Simulation summary

Formula & Space group & Case & Theory & Remark & Result & experiment \\
\hline
Na2 Sb2 Th1 & P-3m1, #164 & +2.25% shear deformation between [1-100] and [11-20] & DFT (r2SCAN) & - & strain energy Es 1.235 meV per atom; shearing stress (τ) 0.554 GPa & - \\
Be1 Hg1 Se5 Zn3 & C2, #5 & Imm2 ordered phase, 40% dissimilar pairs & hybrid DFT (HSE06) & - & theoretical band gap 1.80 eV & - \\
Ge3 Pd4 Sr2 Zn1 & P-4m2, #115 & - & DFT (PBEsol) & - & density of states within about 0.2 eV of the Fermi energy 0.508 states/eV per atom & - \\
CoPd & R-3m & at 6 GPa & DFT (PBEsol) & - & density of states within about 0.2 eV of the Fermi energy 1.055 states/eV per atom; average band velocity magnitude at EF 3.665 10⁵ m/s; electron spin polarization in an energy window around EF -73.02 %; largest atomic spin magnetic moment 1.860 μB; MCA energy (positive for easy-axis anisotropy) 0.137 meV per atom; MAE per unit volume (positive for easy-axis anisotropy) 1.765 MJ/m³ & CoPd (alloy, Fm-3m) at ambient pressure: ordered moment = 2 μB (for Co, neutron diffuse scattering) \\
Fe1 Pd2 Ti1 & I4/mmm, #139 & - & r2SCAN-L & - & total magnetic moment per atom 0.59 μ_B/atom & - \\
Ge1 O7 Sr3 Ti1 & I4mm, #107 & - & DFT (PBEsol) & - & cell volume per atom 12.4 Å3/atom & - \\
K4 Ni1 Pd1 S4 & C2/m, #12 & ε_biax = -2.4% in the (001) plane & BLYP & - & theoretical minimum direct band gap 1.038 eV & - \\
Pu1 Zn2 & P6/mmm, #191 & - & DFT (PBEsol) & - & cell volume per atom 17.6 Å3/atom & Pu1 Zn2 (Fd-3m): volume = 19.47 Å³/atom (diffraction) \\
Ag1 As1 Ni1 & F-43m, #216 & - & PET-OMat-S (machine-learned potential) & without LO-TO splitting & maximum zone-center phonon frequency (no LO-TO splitting) 212 cm^-1 & - \\
PbMgS2 & P3m1 & - & HSE06@PBE & - & theoretical band gap 1.83 eV & - \\
Ag1 Bi1 F1 La1 & P4/nmm, #129 & - & PET-MAD-S 1.6 (machine-learned potential) & - & K0 69 GPa & - \\
O4 Ti1 V1 & I-4m2, #119 & - & DFT (PBEsol) & - & total magnetic moment per atom 0.16 μ_B/atom & - \\